Calculated properties

* FeB (Cmcm): PBE magnetization M 0.00 μB/atom; vs measured: FeB (Pnma): net moment = 0.55 μB/atom (from magnetic isotherms, on a polycrystal)
* VMnCuO₄ (Cmcm): r²SCAN+rVV10 ρ_calc 4.92 g/cc, signed distance to the hull of all other phases (positive above) 39 meV atom⁻¹, cohesive energy (E_coh) 5.43 eV per atom
* Fe₃Se₄ (I4̄2m): r2SCAN ρ_calc 4.86 g/cc, cohesive energy (E_coh) 3.77 eV per atom; vs measured: Fe3Se4 (monoclinic, pseudo NiAs type, C2/m): density = 6.52 g/cm³ (powder, 293 K, X-ray density from cell, neutron diffraction)
* Mn₄O₇ (R3̄): PBEsol+DMFT at 600 K, paramagnetic maximum root-mean-square z component of the instantaneous local moment in DMFT 4.80 μ_B, largest long-lived local moment along one axis in paramagnetic DMFT 4.8 μ_B, PM-phase electronic gap within DMFT 2.1 eV
* CeCO₃F (P6̄2m): r2SCAN signed distance to the hull of all other phases (positive above) 22 meV atom⁻¹
* Mg₆Y₂S₉ (P3̄1m): DD-r²SCANH with spin-orbit coupling theoretical band gap 3.88 eV
* CsLiCd3O4 (P21/m): r2SCAN magnetization M 0.00 μB/atom
* NiMn₃N (P4/mmm): r2SCAN magnetization M 1.01 μB/atom
* LuTeF (P6₃/mmc): r²SCAN+rVV10 volume 22.9 Å^3/atom
* Os₃YSi₂ (P6/mmm): PBE volume 16.4 Å^3/atom
* Bi₂GdO₄Cl (P4/mmm): PBE volume 17.6 Å^3/atom; vs measured: volume = 16.75 Å³/atom (diffraction)
* Er2O2Se (P-3m1): r2SCAN volume 16.7 Å^3/atom; vs measured: volume = 16.79 Å³/atom (diffraction)
* ZnFe5O8 (F-43m): PBEsol+DMFT at 600 K proportion of states on the magnetic ions at that gap's poorer edge 41 %
* CaCsSb (P4/nmm): an optimally tuned hybrid (PBE-based, with a spin-orbit correction) min. direct gap minus Eg (optimally tuned hybrid DFT) 0.12 eV
* Pt₄MnP₂ (P4₂/mnm): the learned potential PET-OMATPES, at its own relaxed structure and not DFT's MLIP-relaxed volume 15.44 Å^3/atom, formation energy ΔEf with structures relaxed and evaluated by a machine-learned interatomic potential -0.466 eV per atom, MLIP energy above competing phases (MLIP-relaxed structures) 198 meV atom⁻¹
* CaSnF6 (Cmcm): r2SCAN formation energy per atom -3.28 eV per atom
* CdNaSb (P4/nmm): r2SCAN volume 27.6 Å^3/atom
* Zn₄RbSbAs₂ (R3̄m): HSE06 theoretical minimum direct band gap 0.62 eV
* HgBi₂Na₄O₈ (P1̄): r2SCAN magnetization M 0.00 μB/atom
* CoLi₂Ge (F4̄3m), no spin: r2SCAN ρ_calc 5.11 g/cc, cohesive energy (E_coh) 3.07 eV per atom, density of states at the Fermi level 0.60 per eV per atom
* FeMnBr₄ (P2₁2₁2), element: Fe: r²SCAN+U+V (U and V by linear response) largest magnetic moment on any atom calculated with r2SCAN+U+V 4.61 μ_B
* Y3C4S (I4/mmm): r2SCAN volume 16.1 Å^3/atom
* Ruddlesden-Popper Sr2HfO4 (I4/mmm), start: r²SCAN: G0W0@r²SCAN minimum over k of Ec(k) − Ev(k) in r2SCAN-based G0W0 6.08 eV, energy of the minimum direct gap above Eg in r²SCAN-based G₀W₀ 0.16 eV
* TiFeO₃ (Cc): r²SCAN+U ρ_calc 4.79 g/cc; vs measured: TiFeO3 (ilmenite, R-3): density = 4.79 g/cm³